Simulation summary

HSE06 hybrid DFT gives ordered Hg0.5Zn0.5Te in Cm a lattice constant a of 14.88 Å, a lattice constant b of 4.484 Å, a lattice constant c of 7.789 Å, a density of 6.761 g/cm³, a mean distance to the nearest neighbour of 2.707 Å and a β of the conventional cell of 99.79 °.

r2SCAN meta-GGA gives ScBi2SbS6 in P1 a lattice constant a of 8.097 Å, a lattice constant b of 8.125 Å, a lattice constant c of 8.153 Å, a density of 4.874 g/cm³, a mean distance to the nearest neighbour of 2.552 Å and a shortest distance from S to its first shell of neighbours of 2.455 Å.

r2SCAN meta-GGA gives h-MgO (pressure: 2 GPa) a lattice constant a of 3.462 Å, a lattice constant c of 4.157 Å, a density of 3.102 g/cm³, a mean distance to the nearest neighbour of 1.999 Å, a shortest distance from O to its first shell of neighbours of 1.999 Å and a longest distance from O to its first shell of neighbours of 2.079 Å. Experiment gives MgO (magnesia, Fm-3m) at ambient pressure a density of 3.58 g/cm³.

r2SCAN meta-GGA gives Mg2ScSn in P4/mmm a lattice constant a of 4.356 Å, a lattice constant c of 4.568 Å, a density of 4.066 g/cm³, a mean distance to the nearest neighbour of 3.080 Å, a shortest distance from Sc to its first shell of neighbours of 3.080 Å and a longest distance from Sc to its first shell of neighbours of 3.156 Å.

DFT (PBEsol) predicts that Ba2Mg2As2O in I4/mmm has a lattice constant a of 4.402 Å, a lattice constant c of 16.67 Å, a density of 5.027 g/cm³ and a mean distance to the nearest neighbour of 2.545 Å.

r2SCAN meta-GGA gives WIrNiSi3 in Pmm2 a lattice constant a of 4.002 Å, a lattice constant b of 4.058 Å, a lattice constant c of 5.581 Å, a density of 9.508 g/cm³, a mean distance to the nearest neighbour of 2.413 Å and a mean distance from Ir to its 8 nearest neighbours of 2.495 Å.

r2SCAN meta-GGA predicts that In4Ga3P2As5 in R3m has a lattice constant a of 4.140 Å, a lattice constant c of 71.47 Å, a density of 5.188 g/cm³ and a mean distance to the nearest neighbour of 2.503 Å.

r2SCAN meta-GGA gives Ba4O3F in Pm-3m a lattice constant a of 5.527 Å, a density of 6.061 g/cm³ and a mean distance to the nearest neighbour of 2.764 Å.

r2SCAN meta-GGA predicts that Ca2NCl in P63/mmc has a lattice constant a of 3.650 Å, a lattice constant c of 13.23 Å, a density of 2.821 g/cm³ and a mean distance to the nearest neighbour of 2.569 Å.

r2SCAN meta-GGA predicts that SrAl2Te4 in I422 (-0.75% (001) biaxial strain) has a lattice constant a of 8.338 Å, a lattice constant c of 6.737 Å, a density of 4.623 g/cm³, a mean distance to the nearest neighbour of 2.759 Å, a shortest distance from Sr to its first shell of neighbours of 3.519 Å and a longest distance from Sr to its first shell of neighbours of 3.519 Å.

DFT (PBEsol) predicts that α-BeSO4 (pressure: 3 GPa) has a lattice constant a of 4.339 Å, a lattice constant c of 6.915 Å, a density of 2.680 g/cm³, a mean distance to the nearest neighbour of 1.502 Å, a shortest distance from O to its first shell of neighbours of 1.480 Å and a longest distance from O to its first shell of neighbours of 1.612 Å. In experiments on BeSO4 (I-4) at ambient pressure, a = 4.49, c = 6.9 Å (diffraction). In experiments on BeSO4 (tetragonal, I-4) at ambient pressure, the density is 2.5 g/cm³ (298 K).

HSE06 hybrid DFT predicts that wolframite-type InVO4 in P2/c has a lattice constant a of 4.729 Å, a lattice constant b of 5.634 Å, a lattice constant c of 4.930 Å, a density of 5.813 g/cm³, a mean distance to the nearest neighbour of 1.821 Å and a β of the conventional cell of 92.12 °. Experiment gives InVO4 (phase not stated) a density of 4.61 g/cm³ (crystalline phase).

HSE06 hybrid DFT gives cubic perovskite BaSnO3 a lattice constant a of 4.125 Å, a density of 7.194 g/cm³ and a mean distance to the nearest neighbour of 2.233 Å. When it is measured, a = 4.117 Å (cubic) and the density is 7.232 g/cm³ (perovskite type, X-ray cell volume).

HSE06+D3 predicts that PtS2O8 in C2/m has a lattice constant a of 9.437 Å, a lattice constant b of 7.059 Å, a lattice constant c of 4.527 Å, a density of 4.334 g/cm³, a mean distance to the nearest neighbour of 1.512 Å and a β of the conventional cell of 100.3 °.

r2SCAN meta-GGA predicts that LaBiRuAlO6 in R3 has a lattice constant a of 5.589 Å, a lattice constant c of 12.97 Å, a density of 8.122 g/cm³ and a mean distance to the nearest neighbour of 2.018 Å.

r2SCAN meta-GGA gives Mg2SiGeO6 in C2/m a lattice constant a of 9.220 Å, a lattice constant b of 2.748 Å, a lattice constant c of 6.799 Å, a density of 4.732 g/cm³, a mean distance to the nearest neighbour of 1.871 Å and a β of the conventional cell of 91.35 °.